{"compound": "VTi2B4", "space_group": "Immm", "method": "r2SCAN meta-GGA", "formation energy per atom [eV atom⁻¹]": -0.90}
{"compound": "Co3Mn2Si", "space_group": "Cmmm", "method": "r2SCAN meta-GGA", "formation energy per atom [eV atom⁻¹]": -0.33}
{"compound": "dravite (NaMg3Al6Si6O31B3H4)", "method": "r2SCAN meta-GGA", "formation energy per atom [eV atom⁻¹]": -2.86}
{"compound": "Cs2Dy2NpS6", "space_group": "C2/m", "method": "r2SCAN+rVV10", "formation energy per atom [eV atom⁻¹]": -2.10}
{"compound": "RuMn3Sc2", "space_group": "P6_3/mmc", "method": "r2SCAN meta-GGA", "formation energy per atom [eV atom⁻¹]": -0.27}
{"compound": "SbF4", "space_group": "P21/c", "method": "r2SCAN+rVV10", "formation energy per atom [eV atom⁻¹]": -2.50}
{"compound": "Al2Co7Y3", "space_group": "R-3m", "method": "r2SCAN meta-GGA", "formation energy per atom [eV atom⁻¹]": -0.23}
{"compound": "Zr2PdZn2", "space_group": "C2/m", "method": "r2SCAN meta-GGA", "formation energy per atom [eV atom⁻¹]": -0.39}
{"compound": "AuPtNb2", "space_group": "Cmmm", "method": "r2SCAN meta-GGA", "formation energy per atom [eV atom⁻¹]": -0.41}
{"compound": "Na2BaV2O7", "space_group": "R32", "method": "r2SCAN meta-GGA", "formation energy per atom [eV atom⁻¹]": -2.62}
{"compound": "Sn3Sr2", "space_group": "Immm", "method": "r2SCAN meta-GGA", "formation energy per atom [eV atom⁻¹]": -0.60}
{"compound": "PaAgKSe4", "space_group": "P2_1/m", "method": "r2SCAN+rVV10", "formation energy per atom [eV atom⁻¹]": -1.12}
{"compound": "ThCsSe2Cl", "space_group": "P2_1/m", "method": "r2SCAN+rVV10", "formation energy per atom [eV atom⁻¹]": -2.10}
{"compound": "SnIn2CuBa", "space_group": "I4mm", "method": "r2SCAN meta-GGA", "formation energy per atom [eV atom⁻¹]": -0.46}
{"compound": "ZnCuZr", "space_group": "P6_3/mmc", "method": "r2SCAN meta-GGA", "formation energy per atom [eV atom⁻¹]": -0.24}
{"compound": "SnAu3Ca2", "space_group": "Fmmm", "method": "r2SCAN meta-GGA", "formation energy per atom [eV atom⁻¹]": -0.72}
{"compound": "Rh6Ge2Si", "space_group": "P-62m", "method": "r2SCAN meta-GGA", "formation energy per atom [eV atom⁻¹]": -0.49}
{"compound": "Sr2B2O5", "space_group": "Immm", "method": "r2SCAN meta-GGA", "formation energy per atom [eV atom⁻¹]": -2.94}
{"compound": "C12H15N5O5", "space_group": "P-1", "method": "r2SCAN+rVV10", "formation energy per atom [eV atom⁻¹]": -0.25}
{"compound": "Ba4NTe2", "space_group": "I4/mmm", "method": "r2SCAN+rVV10", "formation energy per atom [eV atom⁻¹]": -1.41}
{"compound": "ZnCeGe", "space_group": "P6_3/mmc", "method": "r2SCAN meta-GGA", "formation energy per atom [eV atom⁻¹]": -0.74}
{"compound": "Ac2YTl3S6", "space_group": "C2/m", "method": "r2SCAN+rVV10", "formation energy per atom [eV atom⁻¹]": -1.72}
{"compound": "Cu3Au2Ga2", "space_group": "C2/m", "method": "r2SCAN meta-GGA", "formation energy per atom [eV atom⁻¹]": -0.09}
{"compound": "MoAcO4Br", "space_group": "C2/m", "method": "r2SCAN meta-GGA", "formation energy per atom [eV atom⁻¹]": -2.70}
{"compound": "Zr2V2SnSi", "space_group": "P4mm", "method": "r2SCAN meta-GGA", "formation energy per atom [eV atom⁻¹]": -0.57}
{"compound": "Al2Se3", "space_group": "P2_1/c", "method": "r2SCAN+rVV10", "formation energy per atom [eV atom⁻¹]": -0.98, "measured": "Al2Se3 (Cc): formation enthalpy = -569 kJ/mol, or -1.18 eV/atom (298 K, thermochemical tables)"}
{"compound": "CrK2H2F8", "space_group": "P2_1/c", "method": "r2SCAN+U", "formation energy per atom [eV atom⁻¹]": -2.59}
{"compound": "Mg2ZrIn4", "space_group": "I4/mmm", "method": "r2SCAN meta-GGA", "formation energy per atom [eV atom⁻¹]": -0.27}
{"compound": "Ta2NbSi2", "space_group": "P4/mbm", "method": "r2SCAN meta-GGA", "formation energy per atom [eV atom⁻¹]": -0.62}
{"compound": "Ba2NiRh2", "space_group": "Immm", "method": "r2SCAN meta-GGA", "formation energy per atom [eV atom⁻¹]": -0.10}
{"compound": "Ga2Cu3La2", "space_group": "C2/m", "method": "r2SCAN meta-GGA", "formation energy per atom [eV atom⁻¹]": -0.38}
{"compound": "GaAgSr2", "space_group": "Amm2", "method": "r2SCAN meta-GGA", "formation energy per atom [eV atom⁻¹]": -0.34}